Calculated properties

Compound & Symmetry & System & Theory & Remark & Result & observed \\
\hline
Fe2O3 & I212121 & - & HSE06 & - & calculated VBM–CBM gap 2.5 eV & Fe2O3 (hematite, R-3c): band gap 2.2 eV (direct) \\
Cu4 Ni1 O5 & No. 15 & - & r2SCAN+U & - & formation energy per atom -0.9 eV/atom & - \\
As4 Ca3 Fe2 Pd2 & No. 12 & - & r2SCAN & - & total magnetic moment per atom 0.0 μB/atom & - \\
N1 Ti1 & No. 216 & - & r2SCAN & - & shear modulus μ 92 GPa; Young's modulus 241 GPa & N1 Ti1 (Fm-3m): shear modulus 173 GPa (Brillouin scattering), Young's modulus 450 GPa (298 K) \\
Cu1 N2 Tc1 & No. 187 & - & r2SCAN & - & compression modulus 256 GPa & - \\
As1 F1 Ti2 & No. 99 & - & r2SCAN+rVV10 & - & atomic volume 16 A^3/atom & - \\
Pb2 Po1 S1 & No. 166 & - & HSE06 with spin-orbit coupling & - & SOC-induced band gap narrowing (HSE06) 0.68 eV; HSE06 band gap without SOC 0.68 eV & - \\
Mn3 Ru1 & No. 71 & - & r2SCAN & - & formation energy per atom -0.1 eV/atom & - \\
Al1 Cd4 P1 Te4 & No. 8 & - & r2SCAN+rVV10 & - & mass density 5.45 g/cm3; energy above the convex hull of competing phases 83 meV/atom; atomization energy per atom 2.74 eV/atom & - \\
PdVSe2 & C2/m & double counting: fixed, bands: r2scan, kelvin: 600 & r2SCAN+DMFT at 600 K with a fixed double counting, paramagnetic & - & paramagnetic DMFT band gap 0.0 eV; largest long-lived local moment of the paramagnet along a single axis from dynamical mean-field theory 1.91 μ_B; max. local √⟨m_z²⟩ (DMFT) 2.45 μ_B & - \\
H2 Mg4 O9 Si2 & No. 44 & - & r2SCAN+rVV10 & - & total magnetic moment per atom 0.0 μB/atom & - \\
HoMnPS & Pmn21 & - & r2SCAN+rVV10 & - & formation energy per atom -1.5 eV/atom & - \\
alpha-B6O & - & - & PBEsol & - & formation energy per atom -0.7 eV/atom & - \\
V4Si4O13 & P-1 & - & r2SCAN+U & - & total magnetic moment per atom 0.0 μB/atom & - \\
Ru4 Ta1 V3 & No. 229 & - & r2SCAN & - & largest local moment 1.16 μ_B; saturation magnetisation μ_0M_s 0.34 T; absolute value of the spin polarization at EF 75 %; energy advantage of parallel spin alignment over the best alternative arrangement 38 meV per magnetic atom & - \\
half-Heusler LiMgSb & F-43m & - & G0W0 from r2SCAN (with r2SCAN's spin-orbit coupling added) & - & calculated minimum direct band gap (G0W0+SOC) 2.75 eV; smallest vertical gap minus band gap by single-shot GW including spin-orbit effects 0.84 eV & - \\
LuGaO & P4/nmm & - & r2SCAN & - & total magnetic moment per atom 0.0 μB/atom & - \\
orthorhombic LaYO3 & Pnma & - & r2SCAN & - & mass density 6.00 g/cm3; energy above the convex hull of competing phases 16 meV/atom; atomization energy per atom 7.08 eV/atom & - \\
Al7 Cr4 Nb1 & No. 123 & - & r2SCAN & - & compression modulus 116 GPa & - \\
(001)-oriented C3 Ta1 V5 surface & No. 12 & - & r2SCAN & - & surface energy per unit area 2.8 J m⁻² & - \\
IrSiTe & R-3m & no spin & r2SCAN+rVV10 & - & calculated VBM–CBM gap 0.0 eV & - \\
Be2 O4 Si1 & No. 62 & no spin & r2SCAN & - & atomic volume 9 A^3/atom & Be2 O4 Si1 (R-3): volume 8.75 Å³/atom (298 K, diffraction) \\
cubic NaWO3 & - & - & r2SCAN & - & compression modulus 231 GPa & - \\
TiGe2N4 & Imma & - & r2SCAN & - & mass density 5.77 g/cm3; energy above the convex hull of competing phases 162 meV/atom; atomization energy per atom 5.03 eV/atom & - \\
Ni1 S1 & No. 194 & - & HSE06 & - & calculated VBM–CBM gap 1.9 eV & Ni1 S1 (hexagonal NiAs-type, low-temperature phase, P63/mmc): band gap 0.15 eV (single crystal, optical reflectivity) \\
NiBeSi & Pnma & - & r2SCAN & - & atomic volume 10 A^3/atom & - \\
La2Mg2Te5 & P-4m2 & - & r2SCAN+rVV10 & - & total magnetic moment per atom 0.0 μB/atom & - \\
B1 Fe6 Si2 & No. 189 & - & r2SCAN & - & compression modulus 208 GPa & - \\
Mg1 Mn2 P4 Rh2 & No. 11 & - & r2SCAN+rVV10 & - & mass density 6.00 g/cm3; energy above the convex hull of competing phases 112 meV/atom; atomization energy per atom 4.47 eV/atom; N(EF) 0.39 per eV per atom & - \\
C3 N6 Y2 & No. 167 & - & r2SCAN+rVV10 & - & mass density 2.80 g/cm3; atomization energy per atom 6.45 eV/atom & - \\
Dy1 F6 K3 & No. 164 & - & r2SCAN & 4f moments left out & total magnetic moment per atom 0.0 μB/atom & - \\
Cs1 S4 Ta1 & No. 4 & - & derived from DFT (r2SCAN) & - & r²SCAN bandgap before the G₀W₀ correction 1.13 eV & - \\